crystal & symmetry & case & functional & remark & result & experiment \\
\hline
SnHf$_{2}$Se$_{6}$ & R$\bar{3}$ & - & rVV10 & - & density of states within about 0.2 eV of the Fermi level 0.229 states/eV per atom & - \\
ScGeS & P4/nmm & - & DFT (r2SCAN) & - & density of states within about 0.2 eV of the Fermi level 0.298 states/eV per atom; Drude plasma energy (mean over directions) 5.694 eV; Drude plasma energy (in the basal plane) 6.897 eV; Drude plasma energy (along c) 1.464 eV; resistivity times mean free path, ρλ (mean over directions) 15.28 10⁻¹⁶ Ω m²; resistivity times mean free path, ρλ (in the basal plane) 10.67 10⁻¹⁶ Ω m² & - \\
AuB$_{3}$ & P$\bar{6}$m2 & - & DFT (r2SCAN) & - & density of states within about 0.2 eV of the Fermi level 0.043 states/eV per atom; Drude plasma energy (mean over directions) 3.469 eV; Drude plasma energy (in the basal plane) 3.340 eV; Drude plasma energy (along c) 3.713 eV; resistivity times mean free path, ρλ (mean over directions) 40.82 10⁻¹⁶ Ω m²; resistivity times mean free path, ρλ (in the basal plane) 44.47 10⁻¹⁶ Ω m² & - \\
InB$_{2}$NSb$_{2}$ & Cm & - & DFT (PBEsol) & doubtful & density of states within about 0.2 eV of the Fermi level 0.170 states/eV per atom & - \\
CuAg$_{2}$AsTe$_{4}$ & I$\bar{4}$ & +1% biaxial strain in the (110) plane & r²SCAN+D3(BJ)-ATM+SOC & - & density of states within about 0.2 eV of the Fermi level 0.216 states/eV per atom & - \\
AlMoTi$_{2}$N$_{2}$ & Imm2 & at 8 GPa & hybrid DFT (HSE06) & - & density of states within about 0.2 eV of the Fermi level 0.395 states/eV per atom & - \\
hexagonal iron monogermanide & - & -3.6% uniaxial strain along [1-100] & hybrid DFT (HSE06) & - & density of states within about 0.2 eV of the Fermi level 0.301 states/eV per atom; spin polarisation near the Fermi level -6.88 %; largest spin moment on one atom 2.890 μB; energy relative to the unstrained cell 12.92 meV/atom; uniaxial stress, positive in tension -7.516 GPa & unstrained FeGe (B35-type hexagonal kagome (CoSn type), P6/mmm): ordered moment 1.5 μB (single crystal, for Fe, neutron scattering) \\
CrGe$_{2}$ & I4/mmm & on the lattice of CrSi2 & r²SCAN+SOC & - & density of states within about 0.2 eV of the Fermi level 0.108 states/eV per atom & - \\
SnHgCu$_{2}$STe$_{3}$ & Cm & at 1.5 GPa & r²SCAN+SOC & - & density of states within about 0.2 eV of the Fermi level 0.042 states/eV per atom & - \\
GaZnIrSr & R3m & - & hybrid DFT (HSE06) & - & density of states within about 0.2 eV of the Fermi level 0.469 states/eV per atom; mean Fermi velocity 5.279 10⁵ m/s & - \\
Li2AgSn & Fm-3m & on the lattice of Rh2AgSn & WC & - & density of states within about 0.2 eV of the Fermi level 0.273 states/eV per atom; mean Fermi velocity 11.10 10⁵ m/s & - \\
HgCd$_{3}$O$_{4}$ & Pm$\bar{3}$m & - & r²SCAN+SOC & - & density of states within about 0.2 eV of the Fermi level 0.107 states/eV per atom & - \\
Sc$_{6}$Y$_{2}$O & Fm$\bar{3}$m & - & WC & - & density of states within about 0.2 eV of the Fermi level 1.457 states/eV per atom & - \\
ZnAg$_{2}$ & I4/mmm & -1.2% biaxial strain in the (100) plane & HSE12s & - & density of states within about 0.2 eV of the Fermi level 0.244 states/eV per atom; mean Fermi velocity 13.32 10⁵ m/s; mean in-plane stress, positive in tension -0.781 GPa & - \\
Cu$_{2}$Ni$_{6}$C & Fm$\bar{3}$m & - & MS-PBEl & - & density of states within about 0.2 eV of the Fermi level 0.990 states/eV per atom & - \\
WNbCSn & P-6m2 & - & hybrid DFT (HSE06) & - & density of states within about 0.2 eV of the Fermi level 0.515 states/eV per atom & - \\